Computed values

Crystal & Space group & System & Method & Remark & Result & experiment \\
\hline
VTiSi₂ & Pmmm & - & MACE-MPA-0 (machine-learned potential) & - & isotropic shear modulus μ (Hill approximation) 57.94 GPa; VRH-averaged elastic modulus E 154.1 GPa & - \\
Y₂ScGaAlN₅ & Cm & uniaxially strained by +1.5% along [100] & PET-OMAD-S (machine-learned potential) & - & E(ε) − E(0) 2.122 meV/atom; stress along the uniaxial loading direction (positive for tension) 4.038 GPa & - \\
ordered MoS₁.₂₅Se₀.₇₅ & Pm & - & HSE06@PBE & - & calculated E_gap 1.2 eV & - \\
GeSiO4 & P21 & -0.5% biaxial strain in the (001) plane & rVV10 & - & calculated E_gap 4.0 eV & - \\
SrCdSn₂ & Amm2 & - & DFT-PBE & - & DOS near EF (about ±0.2 eV) 0.378 states/eV per atom; average vF 7.034 10⁵ m/s & - \\
Hf2Zr2N3 & R3m & - & PET-OMAD-S (machine-learned potential) & - & lowest optical phonon frequency at Γ (imaginary shown as negative) 73.64 cm^-1 & - \\
La₅Pb₃Br & P6₃/mcm & - & PET-OMat-S (machine-learned potential) & - & lowest optical phonon frequency at Γ (imaginary shown as negative) 31.77 cm^-1 & - \\
GaVO4 & Cmmm & - & DFT (r2SCAN) & doubtful: it includes the strain energy of another functional's geometry & E_f -2.3 eV/atom & - \\
2H-WSe2 & P63/mmc & +0.75% biaxial strain in the (0001) plane & rev-vdW-DF2 & - & perpendicular strain ε⊥ along the (0001) normal -0.344 % & - \\
Pb4Zr2Sb2O13 & Imm2 & at 6 GPa & DFT-PBE & - & calculated E_gap 1.5 eV & - \\
Ta₃VO₁₀ & Pm & - & DFT (LDA) & - & E_f -3.0 eV/atom & - \\
Mo2S3Se & P3m1 & -3% uniaxial strain along [0001], other dimensions held & GLLB-SC & - & calculated E_gap 0.9 eV & Mo2S3Se (alloy, P63/mmc): optical gap 1.79 eV (1 layer, photoluminescence) \\